defect chalcopyrite MnGa₂Se₄ by r2SCAN -> max. atomic spin moment ms 4.436 Bohr magnetons; vs experiment: ordered moment 4.8 μB (for Mn, neutron powder diffraction at 4.2 and 3 K)
tetragonal Li₂MnSnSe₄ (lithium manganese tin selenide) (I4̄), biaxially strained by +3% in the (001) plane by BLYP -> max. atomic spin moment ms 4.206 Bohr magnetons
quaternary Heusler MnFeCoSi by PBEsol+SOC -> max. atomic spin moment ms 2.577 Bohr magnetons, highest atom-resolved orbital moment mL in absolute value 0.018 Bohr magnetons; vs experiment: ordered moment 2.22 μB (polycrystal, for Mn, 295 K, XMCD sum rules)
CsNdS2 (P63/mmc), -3% biaxial strain in the (0001) plane by r2SCAN -> max. atomic spin moment ms 2.998 Bohr magnetons, strain-induced change in total energy 15.47 meV atom⁻¹, average of the two in-plane principal stresses (tension taken as positive) -2.744 GPa
rhombohedral RbCrS₂ (rubidium chromium sulfide) (R3m), biaxially strained by -1% in the (101̄0) plane by PBEsol -> max. atomic spin moment ms 2.834 Bohr magnetons, strain-induced change in total energy 1.607 meV atom⁻¹, average of the two in-plane principal stresses (tension taken as positive) -1.255 GPa
trigonal InGeCrF₆ (P3) by TASK -> max. atomic spin moment ms 3.058 Bohr magnetons
trigonal BaIrSiO₆ (P312), uniaxial strain ∥ [112̄0]: -1% by HSE03 -> max. atomic spin moment ms 1.350 Bohr magnetons, strain-induced change in total energy 0.740 meV atom⁻¹, stress along the uniaxial loading direction (positive for tension) -1.709 GPa
cubic Ba₂MnTeO₆ (Fm3̄m), biaxially strained by -1.5% in the (001) plane by PBE0 (remark: not the ground state) -> max. atomic spin moment ms 4.394 Bohr magnetons, strain-induced change in total energy 4.059 meV atom⁻¹, average of the two in-plane principal stresses (tension taken as positive) -3.236 GPa; vs experiment: unstrained Ba2MnTeO6 (Fm-3m): ordered moment 4.34 μB (for Mn, 2.1 K, neutron powder diffraction)
monoclinic Mn₃ZnS₂Te₂ (Pm), under +3.6% shear between [001] and [010] by HLE16 -> max. atomic spin moment ms 4.574 Bohr magnetons
tetragonal Ag₂MnGeS₄ (I4̄) by PBEsol -> max. atomic spin moment ms 3.984 Bohr magnetons
cubic Sr₂ScRuO₆ (strontium scandium ruthenium oxide) (Fm3̄m), using the Ba₂ScRuO₆ cell parameters by HSE06 -> max. atomic spin moment ms 1.862 Bohr magnetons; vs experiment: unstrained Sr2ScRuO6 (P21/c): ordered moment 1.97 μB (for Ru, 3 K, neutron powder diffraction)
orthorhombic CoSe₂ (cobalt selenide) (Pnnm), using the CoTe₂ cell parameters by HSE06 -> max. atomic spin moment ms 1.493 Bohr magnetons
TiNbF6 (Fm-3m) by r2SCAN -> max. atomic spin moment ms 1.192 Bohr magnetons
orthorhombic Li₃RhO₄ (lithium rhodium oxide) (Cmmm) by r2SCAN (remark: not the ground state) -> max. atomic spin moment ms 0.934 Bohr magnetons
rhombohedral OsAlCl₆ (osmium aluminum chloride) (R3̄m) by r2SCAN (remark: not the ground state) -> max. atomic spin moment ms 0.696 Bohr magnetons
rhombohedral CsErS₂ (cesium erbium sulfide) (R3̄m) by PBEsol -> max. atomic spin moment ms 2.780 Bohr magnetons